Calculated properties

Formula, Space group, Case, lab value, Theory, Remark, Vacuum work function [eV]
dhcp metallic silver, -, "(0001) surface, 16.4 Å film", "Ag (fcc, Fm-3m): work function = 4.3 eV", PBE+D3(BJ), -, 4.44
L12 Pd3Fe, -, "(111) surface, 11.0 Å film", -, DFT-PBE, -, 4.89
VRh2Sn, No. 139, "(100) surface, 6.0 Å film", -, DFT-PBEsol, -, 4.46
TiNiGe, No. 62, "(001) surface, 10.5 Å film", -, DFT-PBE, -, 3.90
CoFe, No. 187, "(11-20) surface, 5.0 Å film", -, DFT-PBE, not the ground state, 4.19
FeCo2Ni3, No. 12, "(100) surface, 4.0 Å film", -, DFT-PBEsol, -, 5.02
TaW, No. 65, "(010) surface, 11.5 Å film", -, DFT-PBE, -, 4.78
3R-tantalum disulphide, -, "isolated sheet, 2 layers", TaS2 (P63/mmc): work function = 5.6 eV, PBE+D3(BJ), -, 5.96
TiS, -, "(11-20) film, about 8 Å thick", -, DFT-PBE, -, 3.68
CoAg, No. 187, "(11-20) surface, 5.3 Å film", -, DFT-PBEsol, -, 4.38
Zn (zinc metal), -, "slab model of the (10-10) surface, about 11 Å thick", -, MS2, -, 4.40
Ti3SnS8, -, "substitutional Bi on the Ti site (BiTi) in a sheet, 1 in 9", -, r2SCAN+rVV10, -, 6.66
ZrOs2, No. 194, "(10-10) surface, 13.4 Å film", -, vdW-DF2, -, 3.70
Pd (palladium), -, "(110) surface, 9.6 Å film", "work function = 5.2 eV (single crystal, (110) face, photoemission)", DFT (LDA), -, 5.21
MoGeSi, No. 65, "(010) surface, 8.1 Å film", -, DFT-PBEsol, -, 4.38
L12 hafnium trialuminide, -, "(111) surface, 21.1 Å film", -, DFT-PBE, -, 4.36
Hf2CN, No. 164, "(10-10) surface, 10.9 Å film", -, DFT-PBEsol, -, 3.44
CoNiGeSi, No. 26, "(010) surface, 11.6 Å film", -, DFT (LDA), -, 4.62
Fe3Si (triiron silicide), No. 225, "(110) surface, 5.9 Å film", -, DFT-PBE, -, 4.76
MgHgS2, P4/mmm, "(110) surface, 13.6 Å film", -, DFT-PBEsol, -, 4.95
TaMo4, No. 69, "(010) surface, 9.1 Å film", -, PW91, -, 4.26
WMoSi4, C2/m, "(100) surface, 15.6 Å film", -, DFT-PBEsol, -, 4.52
6R-calcium disilicide, -, "(11-20) surface, 3.8 Å film", -, DFT-PBEsol, -, 3.64
Hf4CN3, No. 166, "(11-20) surface, 4.8 Å film", -, DFT-r2SCAN, -, 3.51
TaVF, No. 8, "(010) surface, 4.6 Å film", -, DFT-PBEsol, -, 3.35
AlCu, Pmmn, "(001) surface, 5.2 Å film", -, PBE+D4, -, 3.82
IrPd, No. 166, "(11-20) surface, 6.8 Å film", -, DFT-r2SCAN, -, 4.80
PtNiGe2, No. 11, "(010) surface, 3.6 Å film", -, DFT (LDA), -, 5.04
hcp platinum, No. 194, "(11-20) surface, 6.9 Å film", Pt (Fm-3m): work function = 5.3 eV (electrode metal), RPBE, -, 4.65
Rh (elemental rhodium), -, "(111) surface, 10.9 Å film", "work function = 5.46 eV (single crystal, (111) face, recommended value from a review of measurements)", vdW-DF-C09, -, 5.22
CsCl-type cobalt monoaluminide, -, "(110) surface, 10.1 Å film", -, DFT-r2SCAN, -, 4.92
WP (tungsten monophosphide), No. 109, "(110) surface, 5.7 Å film", -, DFT-PBE, -, 4.46